Calculated properties

formula & space group & method & remark & result & measured \\
\hline
LiTiVO4 & P4_122 & r2SCAN meta-GGA & - & magnetic moment 0.00 Bohr magnetons per atom & - \\
EuBrCl & P4/nmm & r²SCAN+rVV10 & - & calculated minimum direct band gap 1.28 eV & - \\
Sr2ZnSb2 & Ibam & r²SCAN+rVV10 & - & ρ_calc 5.11 g cm⁻³; E_coh 3.25 eV atom⁻¹ & - \\
rubidium tetrafluoroaluminate (RbAlF4) & P4/mbm & r2SCAN meta-GGA & - & ρ_calc 3.81 g cm⁻³; energy above the convex hull of competing phases -19 meV per atom; E_coh 4.95 eV atom⁻¹ & - \\
GdNb2B6 & P6_3/mmc & r2SCAN meta-GGA & - & magnetic moment 0.78 Bohr magnetons per atom & - \\
Bi2Se3 & R-3c & r2SCAN meta-GGA & - & V/N 31.5 Å3/atom & Bi2Se3 (R-3m): volume = 28.38 Å³/atom (diffraction) \\
Ta5RuB4 & Pmm2 & DFT (PBE) & - & V/N 12.3 Å3/atom & - \\
CsMnCu3Au4 & Cm & r2SCAN meta-GGA & - & magnetic moment 0.00 Bohr magnetons per atom & - \\
aluminum vanadate (AlVO4) & F-43m & DFT (PBE) & - & V/N 21.4 Å3/atom & - \\
Cu3MgMn4O12 & Im-3 & DFT (PBE) & - & ρ_calc 5.57 g cm⁻³; energy above the convex hull of competing phases 77 meV per atom; E_coh 4.65 eV atom⁻¹ & - \\
KSbTeO6 & Imma & r2SCAN meta-GGA & - & calculated electronic band gap 1.86 eV & - \\
HfOsSi & P-62m & DFT-LDA & - & V/N 15.1 Å3/atom & - \\
BaFeSi & P6_3/mmc & r2SCAN meta-GGA & - & ρ_calc 4.64 g cm⁻³; energy above the convex hull of competing phases 263 meV per atom; E_coh 3.89 eV atom⁻¹ & - \\
CuMg2O2Cl2 & I4/mmm & r2SCAN meta-GGA & - & calculated minimum direct band gap 1.26 eV & - \\
K4CrAgSb2 & Pmma & r2SCAN meta-GGA & - & heat of formation -0.39 eV atom⁻¹ & - \\
Cr3OsO8 & Pmmm & r2SCAN meta-GGA & - & V/N 9.9 Å3/atom & - \\
Mg3CrN4 & Pnma & r2SCAN meta-GGA & - & ρ_calc 3.10 g cm⁻³; energy above the convex hull of competing phases 30 meV per atom; E_coh 4.32 eV atom⁻¹ & - \\
Cr3P3N8 & R-3m & DFT (PBE) & - & magnetic moment 0.00 Bohr magnetons per atom & - \\
Co2(OH)F3 & P-3m1 & r²SCAN+rVV10 & - & ρ_calc 4.54 g cm⁻³; energy above the convex hull of competing phases 2 meV per atom; E_coh 4.40 eV atom⁻¹ & - \\
BaAlPbH & P3m1 & HSE06 hybrid DFT & - & V/N 25.0 Å3/atom & - \\
MnFeSe2 & Pccm & r²SCAN+rVV10 & - & V/N 22.3 Å3/atom & - \\
Na2LaSiO4F & I4/mcm & DFT (PBEsol) & - & magnetic moment 0.00 Bohr magnetons per atom & - \\
U2Cr2C3 & C2/m & r2SCAN meta-GGA & the magnetic order is undecided & magnetic moment 0.00 Bohr magnetons per atom & - \\
iron oxyfluoride (FeOF) & Pna2_1 & r²SCAN+rVV10 & - & calculated electronic band gap 1.64 eV & - \\